Calculated properties

| Crystal | Symmetry | System | Functional | Remark | Result | measured |
|---|---|---|---|---|---|---|
| In3Ga | Pm-3m | - | DFT (r2SCAN) | - | isotropically averaged Drude plasma energy 10.28 eV; orientation-averaged ρλ product 7.423 10⁻¹⁶ Ω m² | - |
| Ti2MoAl5 | Pmmm | - | MACE-MPA-0 (machine-learned potential) | - | bulk modulus K 138 GPa | - |
| InAl3N3Sb | Pm | lattice parameters set to InAl3N3As values | r2SCAN+SOC | - | average DOS within approximately ±0.2 eV of the Fermi level 0.121 states/eV per atom | - |
| Pt2Cu3 | R-3m | biaxially strained by +1.2% in the (0001) plane | hybrid DFT (HSE06) | - | theoretical energy gap 0.0 eV | - |
| PdNiSn2 | P4/mmm | - | WC | - | average DOS within approximately ±0.2 eV of the Fermi level 0.519 states/eV per atom; ⟨vF⟩ 6.265 10⁵ m/s | - |
| AgAlSe2O8 | C2/m | - | DFT-PBEsol | - | theoretical energy gap 1.4 eV | - |
| RbInO2 | R-3m | - | mTASK | doubtful | reciprocal of the direction-averaged inverse hole effective mass 1.441 m_e | - |
| Zr4AsN2S | P-6m2 | - | DFT (r2SCAN) | - | cell parameter a 3.427 Å; c 12.11 Å; ρ 6.737 g/cm3; average nearest-neighbor distance 2.404 Å | - |
| Sr4ZnS5 | I4/mmm | - | SevenNet-l3i5+D3(BJ) (machine-learned potential) | - | lowest optical-branch frequency at the BZ center (negative for an imaginary mode) -172.0 cm⁻¹ | - |
| CsTaF6 (cesium hexafluorotantalate) | Fm-3m | - | TM | - | ΔHf -3.2 eV/atom | - |
| cubic Hf3N4 | I-43d | - | DFT (LDA) | - | volume 10 A^3/atom | volume 10.75 Å³/atom (diffraction) |
| Nb3Au | P4/mmm | - | PET-OMAD-S (machine-learned potential) | without LO-TO splitting | highest-frequency Γ mode without LO–TO splitting 222 cm⁻¹ | - |
| Si5C | P-6m2 | ε = -3% along [1-100], all other strain components zero | DFT (r2SCAN) | - | average nearest-neighbor distance 2.107 Å; shortest C–neighbor distance in the first coordination shell 1.917 Å; largest C–ligand distance in the first coordination shell 2.122 Å | - |
| La3Se2SF3 | R32 | lattice parameters set to Y3Se2SF3 values | hybrid DFT (HSE06) | - | theoretical minimum vertical band gap 1.904 eV | - |
| SrTa2O6 (strontium metatantalate) | C2/m | - | DFT-PBEsol | without LO-TO splitting | highest-frequency Γ mode without LO–TO splitting 843 cm⁻¹ | - |
| Ga2AlAs3 | I-4m2 | - | AM05 | - | theoretical energy gap 0.9 eV | - |
| Ag2HgSiS3Te | Cm | - | DFT (r2SCAN) | - | reciprocal of the direction-averaged inverse hole effective mass 0.744 m_e | - |
| Na2PdH6 | Fm-3m | [001] axis strained uniaxially by +1% | DFT-PBEsol | - | volume 11 A^3/atom | - |
| AlB3N4 | P-4m2 | - | DFT-PBEsol | - | lowest optical-branch frequency at the BZ center (negative for an imaginary mode) 278.2 cm⁻¹ | - |
| KNaTa2O6 | Fm-3m | -4.5% biaxial strain parallel to (001), zero out-of-plane strain | hybrid DFT (HSE06) | - | theoretical energy gap 3.8 eV | - |
| Sb2O3 (antimony trioxide) | P21/c | biaxially strained by -3.6% in the (010) plane | rVV10 | - | largest O–ligand distance in the first coordination shell 2.449 Å; relative change in the (010) interplanar spacing 5.899 % | - |
| AgInTe2 | I-42d | - | WC | doubtful: the gap is so narrow that the bands may be crossed or inverted | theoretical energy gap 0.0 eV | band gap 1.04 eV |
| Hg2SiGeP4 | I-4 | - | DFT-PBEsol | - | theoretical minimum vertical band gap 0.621 eV | - |
| Y2Fe2CSi2 | C2/m | at 3 gigapascals | PET-OMat-S (machine-learned potential) | - | volume 15 A^3/atom | - |
| LiAgIn2Se3S | P1 | - | MACE-MPA-0+D3(BJ) (machine-learned potential) | - | ΔHf -0.7 eV/atom | - |
| In4GaP4Bi | Imm2 | - | SOGGA | - | volume 26 A^3/atom | - |
| KAgH3 | I4/mmm | - | BEEF-vdW | without LO-TO splitting | highest-frequency Γ mode without LO–TO splitting 1502 cm⁻¹ | - |
| Cu2CdCl4 | P-42m | lattice parameters set to Cu2ZnCl4 values | DFT-PBEsol | doubtful | static dielectric constant 8 | - |
| Ti6Te3Se | Amm2 | - | rVV10 | - | volume 22 A^3/atom | - |
| NaLuAs2O7 | C2 | - | DFT (r2SCAN) | doubtful | reciprocal of the direction-averaged inverse hole effective mass 3.910 m_e | - |
| MnAlSi | I4/mmm | - | PBEsol+DMFT | - | largest paramagnetic-state d-shell local moment at long times 0.307 μ_B; largest instantaneous d-shell magnetic moment 1.786 μ_B; m*/m_band 1.268 | - |
| MgZr2Ti | P4/mmm | - | DFT-PBEsol | - | elastic stiffness c33 95.23 GPa; elastic stiffness c44 53.09 GPa; isotropically averaged Drude plasma energy 3.736 eV; basal-plane Drude plasma energy ħω_p 3.828 eV; c-axis Drude plasma frequency 3.545 eV; orientation-averaged ρλ product 13.43 10⁻¹⁶ Ω m² | - |